Simulation summary

CoAlB3O7(OH) (P21/m) by r²SCAN => shear modulus G 168 GPa, elastic modulus (E) 407 GPa
BFeMn (P63mc), (20-23) surface, ISPIN = 1 by PBEsol => surface energy per unit area 3.6 J m⁻²
Al3GeMn (Cmcm) by r²SCAN => density 4.02 g/cm³, energy relative to the most stable decomposition products 122 meV per atom, E_coh 3.63 eV atom⁻¹, electronic DOS g(EF) 0.35 per eV per atom
CuPtS2 (P-3m1), ISPIN = 1 by r2SCAN+rVV10 => density 8.44 g/cm³, E_coh 4.20 eV atom⁻¹, electronic DOS g(EF) 0.386 per eV per atom
Ni3Te5 (C2/m) by r2SCAN+rVV10 => density 7.88 g/cm³, E_coh 3.62 eV atom⁻¹, electronic DOS g(EF) 0.589 per eV per atom
CaFeIn3O4 (Cm) by r²SCAN => density 6.61 g/cm³, energy relative to the most stable decomposition products 61 meV per atom, E_coh 4.51 eV atom⁻¹
BiO6Ti2 (C2/m) by r2SCAN+rVV10 => density 6.32 g/cm³, energy relative to the most stable decomposition products 46 meV per atom, E_coh 5.89 eV atom⁻¹
AlOs2Ta (Fm-3m) by r²SCAN => B0 291 GPa
B9Nb4SiV12 (P4/mcc), (0 0 1) surface by r²SCAN => E_vac − EF 4.7 eV
InTe2 (Cc) by r2SCAN+rVV10 => heat of formation -0.3 eV atom⁻¹
BaO7W2 (C2/c) by DD-RSH-CAM with spin-orbit coupling => calculated band gap Eg 5.4 eV
CuF6Li2 (P42/mnm) by r²SCAN => density 3.47 g/cm³, energy relative to the most stable decomposition products 31 meV per atom, E_coh 3.52 eV atom⁻¹
B2MnW2 (Cmmm) by r²SCAN => volume 11 Å3/atom [observed: B2MnW2 (P4/mbm): volume = 10.58 Å³/atom (diffraction)]
BCoNb (Cmcm) by r²SCAN => density 8.03 g/cm³, energy relative to the most stable decomposition products 62 meV per atom, E_coh 6.29 eV atom⁻¹, electronic DOS g(EF) 0.44 per eV per atom
MoO6VY2 (R3) by r2SCAN+U => B0 163 GPa
chalcopyrite GeSb2Zn by r²SCAN => volume 28 Å3/atom
antifluorite Rb2Te (Fm-3m) by r2SCAN+rVV10 => magnetic moment per atom 0.0 μB per atom
Ge2SeTe (R-3m) by r2SCAN+rVV10 => magnetic moment per atom 0.0 μB per atom
Sc2Se3 (C2/m) by r2SCAN+rVV10 => calculated minimum direct energy gap 1.60 eV [observed: Sc2Se3 (Fddd): band gap = 2.13 eV]
As2Nb3Rh2 (Pnma) by r2SCAN+rVV10 => magnetic moment per atom 0.0 μB per atom
Ga8Li19RhSc4 (F-43m) by r²SCAN => density 3.14 g/cm³, energy relative to the most stable decomposition products 55 meV per atom, E_coh 2.61 eV atom⁻¹, electronic DOS g(EF) 0.58 per eV per atom
Ir5Bi (P21/m), no spin by r²SCAN => volume 17 Å3/atom
BeLaSi2 (P-3m1) by r²SCAN => volume 20 Å3/atom
AgInSe2 (P3m1) by HSE06 => calculated band gap Eg 0.9 eV [observed: AgInSe2 (chalcopyrite, I-42d): band gap = 1.2 eV (direct)]